Calculated properties

[r2SCAN+rVV10] Y2NiAg (No. 38), applied [001]–[100] shear of +6.75%: N(E) within ~0.2 eV of EF = 0.626 states/eV per atom, ⟨vF⟩ = 4.118 10⁵ m/s, strain energy Es = 8.373 meV/atom, shear stress τ = 1.843 GPa
[r2SCAN meta-GGA] HfTi2In3 (No. 164): density ρ = 8.499 g/cc, mean NN distance = 2.857 Å, length of lattice vector a = 4.853 Å, lattice parameter c = 5.926 Å, mean radius of the first coordination shell around the indium site = 3.201 Å
[GGA-PBEsol] LiCa2PSe (No. 123), (001) plane strained biaxially by -1.5% (remark: doubtful): average high-frequency dielectric constant = 7.202, static refractive index n(0) averaged over directions = 2.684
[MS2] InAlPAs (No. 160) (remark: doubtful: it includes the strain energy of another functional's geometry): formation enthalpy = -0.4 eV per atom
[SevenNet-l3i5 (machine-learned potential)] TaV2C2 (No. 71): isotropic shear modulus μ (Hill approximation) = 103.0 GPa, Young's modulus E in the Hill approximation = 272.3 GPa, ν (Hill average) = 0.321, isotropic aggregate VP = 6.638 km/s, transverse elastic wave velocity in the polycrystal = 3.406 km/s, θD^el = 503.6 K
[GGA-PBEsol] FrPtClF5 (Cm): mean nearest-neighbor distance dNN(Cl) = 2.231 Å
[HISS+SOC] BeZnGe2N4 (No. 82), external pressure of 1.5 GPa: calculated energy band gap = 4.8 eV
[HSE12s] Zr2Ag3Ge (No. 25): N(E) within ~0.2 eV of EF = 0.331 states/eV per atom
[r2SCAN meta-GGA] δ′-NbN, (11-20) plane strained biaxially by +1%: mean atomic volume = 11 Å³/atom; vs lab value: unstrained NbN (P63/mmc): volume = 10.55 Å³/atom (diffraction)
[optB86b-vdW] Fe2Ga2S5 (No. 164) (remark: not the ground state): N(E) within ~0.2 eV of EF = 0.867 states/eV per atom, spin polarization ratio near the Fermi energy = -64.87 %, highest spin magnetic moment among all atomic sites = 3.231 μB
[r2SCAN meta-GGA] MgHfSiO5 (No. 9), external pressure of 12 GPa: min. optical phonon freq. at Γ (imag. as negative) = 25.25 cm⁻¹, average high-frequency dielectric constant = 3.254, static refractive index n(0) averaged over directions = 1.804
[r2SCAN meta-GGA] SbNO (Cc), +1% biaxial strain in the (001) plane: distance from Sb to its farthest first-shell neighbor = 1.941 Å, ε⊥ (normal to the (001) plane) = -1.062 %
[DFT-LDA] Sn2Pb3Se2Te3 (No. 160), -0.8% uniaxial deformation along [1-100] (remark: doubtful: the gap is so narrow that the bands may be crossed or inverted): calculated energy band gap = 0.1 eV
[LAK] WNbSi2 (No. 99): formation enthalpy = -0.2 eV per atom
[DFT-LDA] AgCu3 (No. 47): N(E) within ~0.2 eV of EF = 0.272 states/eV per atom, ⟨vF⟩ = 10.51 10⁵ m/s
[r2SCAN meta-GGA] Ag5H3F2 (No. 12): formation enthalpy = -0.3 eV per atom
[revTPSS] Co2Si (No. 189): N(E) within ~0.2 eV of EF = 0.603 states/eV per atom, spin polarization ratio near the Fermi energy = -40.76 %, highest spin magnetic moment among all atomic sites = 1.181 μB
[GGA-PBEsol] MgPd2Cu (No. 225): formation enthalpy = -0.5 eV per atom
[PET-OMat-S (machine-learned potential)] Eu4PtPd (No. 12): bulk elastic modulus = 18 GPa
[GGA-PBEsol] SnPb4Se2Te3 (R3m): isotropic shear modulus μ (Hill approximation) = 28.92 GPa, Young's modulus E in the Hill approximation = 72.34 GPa, ν (Hill average) = 0.251, isotropic aggregate VP = 3.297 km/s, transverse elastic wave velocity in the polycrystal = 1.901 km/s
[rVV10] CSbO3 (No. 166): me* = 0.38 m₀
[GGA-PBEsol] Al5P2AsBi2 (No. 5): transverse elastic wave velocity in the polycrystal = 2.708 km/s, θD^el = 307.6 K
[GGA-PBEsol] MoIrPt (No. 107): N(E) within ~0.2 eV of EF = 0.741 states/eV per atom, ⟨vF⟩ = 5.075 10⁵ m/s, isotropic shear modulus μ (Hill approximation) = 153.2 GPa, Young's modulus E in the Hill approximation = 394.1 GPa, elastic modulus C11 = 567.1 GPa, elastic modulus C12 = 108.3 GPa
[r2SCAN meta-GGA] Cs2AuBr (Cmcm): formation enthalpy = -1.2 eV per atom
[TPSS] HfAl2Si (I-4m2): N(E) within ~0.2 eV of EF = 0.245 states/eV per atom, ⟨vF⟩ = 5.183 10⁵ m/s
[HSE06 hybrid DFT] W3Ti (No. 40), lattice parameters set to W3Mo values: calculated energy band gap = 0.0 eV
[DFT-LDA] BiTeO (I4/mmm), on the lattice of BiSeO: N(E) within ~0.2 eV of EF = 0.121 states/eV per atom
[r2SCAN meta-GGA] HfTiMnRh (No. 99): formation enthalpy = -0.5 eV per atom
[GGA-PBEsol] NbW3TiC5 (No. 156): N(E) within ~0.2 eV of EF = 0.475 states/eV per atom, spin polarization ratio near the Fermi energy = 15.34 %, isotropic shear modulus μ (Hill approximation) = 139.6 GPa, Young's modulus E in the Hill approximation = 368.3 GPa, elastic modulus C11 = 588.9 GPa, elastic modulus C12 = 213.7 GPa
[HSE06 hybrid DFT] PdSnSe3 (No. 12): calculated energy band gap = 1.4 eV
[PET-OMat-S (machine-learned potential)] CrAg3S4 (No. 215): isotropic aggregate VP = 2.941 km/s, transverse elastic wave velocity in the polycrystal = 1.481 km/s, θD^el = 163.4 K
[r2SCAN meta-GGA] BGaAl3As5 (No. 44) (remark: doubtful): average high-frequency dielectric constant = 9.649, static refractive index n(0) averaged over directions = 3.106